Calculated properties

Task: estimate the r²SCAN+rVV10 with HSE06 band edges result for a Pb monovacancy in B1 lead telluride (in the growth that favours it most) (remark: further charges may be stable).
Answer: formation energy with Fermi level in mid gap 0.08 eV

Task: estimate the r2SCAN result for the (130) surface of LiO3 (Imm2) (ending in O over LiO, from the bulk band edges).
Answer: electron affinity 5.5 eV

Task: estimate the r2SCAN result for the (10-14) facet of potassium lutetium sulfide (KLuS2) (R-3m) (S-terminated, with KLu beneath, from the bulk band edges).
Answer: ionization energy 4.9 eV

Task: estimate the HSE06 result for Co on Mo's site in Y2Mo3O12 (P-421m) (site 4e at 0.21 0.71 0.64).
Answer: transition level above valence band (-2/-3) 4.32 eV and transition level below conduction band (-2/-3) 0.70 eV

Q: What does r²SCAN+rVV10 with HSE06 band edges give for Se vacancy in Sc2TeSe2 (Immm) (in the growth that favours it most) (remark: further charges may be stable)?
A: The formation energy with Fermi level in mid gap is 1.65 eV.

Q: What does r2SCAN give for a random alloy of Fe1.5Pd0.5MnAl (I4mm)?
A: The volume is 13 Å³/atom.

Task: estimate the r²SCAN with HSE06 band edges result for substitutional Co on the Zn site in BaZnAsF (P4/nmm).
Answer: unpaired electrons (charge 0) 3 and unpaired electrons (charge -1) 2

Task: estimate the DD-RSH-CAM result for substitutional Rh on the Si site in 3C-silicon carbide (remark: further charges may be stable).
Answer: transition level above valence band (+1/0) 1.85 eV, transition level below conduction band (+1/0) 0.60 eV, transition level above valence band (0/-1) 2.30 eV and transition level below conduction band (0/-1) 0.16 eV

Q: What does HSE06 give for the (001) surface of Sr2Cr3O8 (P-1) (ending in Sr over 4 O, from the bulk band edges)?
A: The electron affinity is 0.8 eV.

Task: estimate the r2SCAN result for double perovskite Ca2TiSiO6.
Answer: volume 10 Å³/atom
In experiments on Ca2TiSiO6 (Fm-3m), the volume is 10.17 Å³/atom (diffraction).

Q: What does r²SCAN+rVV10 give for Sr2NiPt (R3m)?
A: The states at Fermi level with spin-orbit coupling is 0.38 per eV per atom.

Task: estimate the r2SCAN result for the (01-15) surface of AuInO2 (R-3m) (ending in half a plane of Au over O).
Answer: outer atoms move out from slab middle (Au) -0.93 Å